DFT results

[Stillinger-Weber (force field)] wurtzite cadmium(II) telluride: average volume per atom = 34.4 Å^3/atom; vs observed: CdTe (F-43m): volume 34.01 Å³/atom (diffraction)
[PBEsol] Cu2CoGeSe4 (I-42m), on the lattice of Cu2CoSnSe4: total magnetic moment per atom = 0.00 μB/atom
[r²SCAN] CaCu2SiSe4 (I-42m): average electron effective mass = 0.18 m0
[r²SCAN+SOC] HfMoSn2S8 (C2/m): average volume per atom = 23.1 Å^3/atom
[r²SCAN] ordered In0.4Ga0.2Al0.4As (I-4m2), same cell size and shape as In2GaAl2P5: calculated band-gap energy = 1.52 eV
[HSE06] ordered In0.25Ga0.75P0.5As0.5 (R3m), +3.38% shear deformation between [0001] and [1-100]: calculated E_g (direct) = 0.981 eV, strain energy E_s = 3.320 meV/atom, τ = 1.381 GPa
[HSE03] Si4GeC3 (P-43m), (001) plane strained biaxially by -1.6%: density of electronic states g(E) within roughly 0.2 eV on either side of the Fermi level = 0.087 states/eV per atom, strain energy E_s = 6.882 meV/atom, avg. in-plane stress (+ = tension) = -5.570 GPa
[r²SCAN] boron nitride (BN) (F-43m), +2.25% shear deformation between [110] and [001] (remark: without LO-TO splitting): top zone-centre optical mode = 1077 cm-1; vs observed: unstrained BN (zinc blende (cubic), F-43m): highest zone-centre phonon 1056 cm⁻¹ (Raman scattering)
[r²SCAN] RbSnInF6 (P1) (remark: doubtful): aggregate shear-wave velocity V_S = 1.570 km/s, θ_D from the mean sound velocity = 200.6 K
[r²SCAN] CaMgZnAl (F-43m): average volume per atom = 21.1 Å^3/atom
[LDA] Cd2HgSTe2 (I-4m2) (remark: without LO-TO splitting): top zone-centre optical mode = 258 cm-1
[PBEsol] Pd4Mg3Al (I4/mmm): average volume per atom = 15.1 Å^3/atom
[PBEsol] CaInF6 (Fm-3m): bulk modulus = 52 GPa
[rVV10] 2H-niobium(IV) sulfide, +2% [11-20] uniaxial strain: average volume per atom = 19.9 Å^3/atom
[HISS+SOC] YAlO3 (Pmc21): calculated band-gap energy = 6.95 eV
[HSE06] MgHfIrZn (F-43m), on the lattice of MgTiIrZn: calculated band-gap energy = 0.00 eV
[HSE06] MgPt6Sn (P4/mmm), on the lattice of MgPt6Al: density of electronic states g(E) within roughly 0.2 eV on either side of the Fermi level = 0.486 states/eV per atom
[HSE06] ZrCuGeSi (P4/nmm): formation energy = -0.55 eV atom⁻¹
[r²SCAN] ordered Fe2As0.5P0.5 (Imma) (remark: not the ground state): density of electronic states g(E) within roughly 0.4 eV on either side of the Fermi level = 0.609 states/eV per atom, spin polarization P close to the Fermi level = -40.92 %, maximum local spin moment = 2.972 μ_B
[PET-MAD-S 1.6 (machine-learned potential)] ordered Mg0.5Cd0.5S (I-42d): formation energy = -1.25 eV atom⁻¹
[HSE06] YTi3 (P63/mmc), on the lattice of YZr3: calculated band-gap energy = 0.00 eV
[PET-OMat-S (machine-learned potential)] AgGeBi (P3m1): elastic tensor component C11 = 59.09 GPa, elastic tensor component C12 = 80.08 GPa, elastic tensor component C13 = 44.70 GPa, elastic tensor component C33 = 59.63 GPa, elastic tensor component C44 = 9.09 GPa
[HSE06] CsClF6 (R-3): average volume per atom = 18.3 Å^3/atom
[HISS] V2NiSi2 (Immm): lowest ω_opt(Γ) (< 0 if imaginary) = 89.51 cm-1